We ran r²SCAN0 on Heusler Ni₂HfGa and found that its lattice parameter along the a axis is 6.003 Å. Experimentally, it has a = 6.045 Å (diffraction). When orthorhombic Sr₂Si₅N₈ (Pmn2₁) (on the r2SCAN structure) is calculated with TASK, the calculated Eg is 4.8 eV. In experiments on Sr2Si5N8 (Pmn21), the optical gap is 4.68 eV (at an unstated temperature, by diffuse reflection, on a powder). When rock salt HfN (Fm3̄m) is calculated with BLYP, the bulk modulus B0 is 246 GPa. Experimentally, HfN (Fm-3m) has a bulk modulus of 306 GPa (rock salt, from single-crystal elastic constants). We ran DFT (PBEsol) on tetragonal Sr₃Cu₂Sc₂O₅S₂ (I4/mmm) and found that its heat of formation is -2.5 eV per atom. We ran LAK on monoclinic LiSrBO₃ (P2₁/c) and found that its cell volume per atom is 12 Å³/atom. In the lab, it shows a volume of 11.64 Å³/atom (diffraction). When cubic Cd₄As₂I₃ (Pa3̄) is calculated with r²SCANh, the lattice parameter along the a axis is 13.121 Å. As measured, it has a = 12.993 Å (single crystal, X-ray diffraction). When tetragonal PbBrF (P4/nmm) is calculated with r²SCANh, the calculated minimum vertical gap between the valence and conduction bands is 3.56 eV. When inyoite (CaB₃O₃(OH)₅·4H₂O) is calculated with vdW-DF3-opt2 (remark: it relaxed far from the starting structure), the bulk modulus B0 is 36 GPa.